{"formula": "H4MgCdO4", "sg": "C2/m", "xc": "r²SCAN+D3(BJ)", "computed E_g [eV]": 3.14}
{"formula": "hexagonal ZrTe2", "sg": "P6_3/mmc, no. 194", "xc": "PBE+D2", "computed E_g [eV]": 0.00}
{"formula": "orthorhombic TiTa3Mo4", "sg": "Cmm2, no. 35", "xc": "r2SCAN", "computed E_g [eV]": 0.00}
{"formula": "hexagonal ScGaO3", "sg": "P6_3/mmc, no. 194", "case": "+2.4% biaxial strain in the (11-20) plane", "xc": "GW (G0W0@PBE)", "computed E_g [eV]": 4.43}
{"formula": "trigonal ordered ZnSe0.5Te0.5", "sg": "P3m1, no. 156", "case": "at 8 GPa", "measured": "ZnSe0.5Te0.5 (alloy, F-43m) at ambient pressure: band gap = 2.3 eV", "xc": "HSE06@PBE", "computed E_g [eV]": 1.60}
{"formula": "tetragonal Ba2TiTaO6", "sg": "P4/mmm, no. 123", "case": "-2.25% biaxial strain in the (001) plane", "xc": "vdW-DF-cx", "computed E_g [eV]": 0.00}
{"formula": "trigonal ordered Sn0.125Ge0.25Si0.625", "sg": "P3m1, no. 156", "case": "+1.6% biaxial strain in the (0001) plane, other dimensions held", "xc": "GFN1-xTB (tight binding)", "remark": "doubtful: so small a gap may close between the k-points", "computed E_g [eV]": 0.03}
{"formula": "Sn", "sg": "P4/nmm", "case": "-1% uniaxial strain along [001]", "measured": "unstrained Sn (α, Fd-3m): band gap = 0.0 eV (0 K)", "xc": "PBEsol", "computed E_g [eV]": 0.00}
{"formula": "ilmenite-type CoTiO3", "case": "-1.5% biaxial strain in the (10-10) plane", "measured": "unstrained CoTiO3 (R-3): band gap = 2.2 eV", "xc": "PBE", "computed E_g [eV]": 0.00}
{"formula": "tetragonal SnTi3Te8", "sg": "P-4, no. 81", "xc": "PBEsol", "computed E_g [eV]": 0.00}
{"formula": "CaPbTi2O6", "sg": "Pmm2", "xc": "HSEsol", "computed E_g [eV]": 3.87}
{"formula": "trigonal PbAl2TiO6", "sg": "P-3m1, no. 164", "xc": "HSE06", "computed E_g [eV]": 0.00}
{"formula": "monoclinic Ga2AlBN4", "sg": "Pm, no. 6", "case": "on the lattice of In2AlBN4", "xc": "LDA", "computed E_g [eV]": 1.53}
{"formula": "24R-SiC", "case": "-0.75% uniaxial strain along [0001]", "measured": "unstrained SiC (24-layer polytype, R3m): band gap = 2.73 eV (the lowest indirect exciton gap, at an unstated temperature)", "xc": "GFN1-xTB (tight binding)", "computed E_g [eV]": 2.07}
{"formula": "monoclinic Sr2MgTeO6", "sg": "C2/m, no. 12", "xc": "PBE", "computed E_g [eV]": 2.71}
{"formula": "rhombohedral Mn3PO7", "sg": "R3m, no. 160", "xc": "r2SCAN", "computed E_g [eV]": 0.00}
{"formula": "MoSe2", "case": "nanosheet, +1% uniaxial strain along a shortest lattice vector, other dimensions held", "xc": "GFN1-xTB (tight binding)", "computed E_g [eV]": 1.23}
{"formula": "rhombohedral ordered Hf0.4Zr0.6O2", "sg": "R-3m, no. 166", "case": "+3% biaxial strain in the (11-20) plane, other dimensions held", "xc": "PBE", "computed E_g [eV]": 3.11}
{"formula": "SiC3", "sg": "P-4m2", "case": "+4.5% biaxial strain in the (001) plane, other dimensions held", "xc": "HSE06", "computed E_g [eV]": 2.62}
{"formula": "rhombohedral B4P2AsSb", "sg": "R3m, no. 160", "xc": "PBE", "computed E_g [eV]": 0.36}
{"formula": "tetragonal Sr2ZrTiO6", "sg": "P4/mmm, no. 123", "case": "at 6 GPa", "xc": "PBEsol", "computed E_g [eV]": 1.90}
{"formula": "orthorhombic In3AlAs3Sb", "sg": "Pmm2, no. 25", "xc": "PBEsol", "computed E_g [eV]": 0.00}
{"formula": "trigonal V3Ti3Al2C4", "sg": "P3m1, no. 156", "xc": "PBEsol", "computed E_g [eV]": 0.00}
{"formula": "cubic perovskite YAlO3", "sg": "Pm-3m", "case": "at 5 GPa", "xc": "GW (G0W0@PBE)", "computed E_g [eV]": 4.68}
{"formula": "MnPtS2", "sg": "P-3m1", "xc": "LDA", "remark": "not the ground state", "computed E_g [eV]": 0.00}
{"formula": "trigonal Hf4Al2CN", "sg": "P-3m1, no. 164", "case": "-0.8% biaxial strain in the (0001) plane", "xc": "PBE", "computed E_g [eV]": 0.00}
{"formula": "hexagonal TaB2", "measured": "band gap = 0 eV (metallic, no gap)", "xc": "RPBE", "computed E_g [eV]": 0.00}
{"formula": "rhombohedral PbSnSe2", "sg": "R-3m, no. 166", "case": "on the lattice of PbSnS2", "xc": "HSE06", "remark": "doubtful: the gap is so narrow that the bands may be crossed or inverted", "computed E_g [eV]": 0.09}
{"formula": "rhombohedral Y2Pt2AsSb", "sg": "R3m, no. 160", "xc": "HSE06", "computed E_g [eV]": 0.00}
{"formula": "cubic CuNi4FeS8", "sg": "F-43m, no. 216", "xc": "PBEsol", "computed E_g [eV]": 0.00}
{"formula": "cubic TlF", "sg": "Fm-3m, no. 225", "xc": "HSE06@PBE", "computed E_g [eV]": 2.88}
{"formula": "MgTiCo6C2", "sg": "P4/mmm", "xc": "PBEsol", "computed E_g [eV]": 0.00}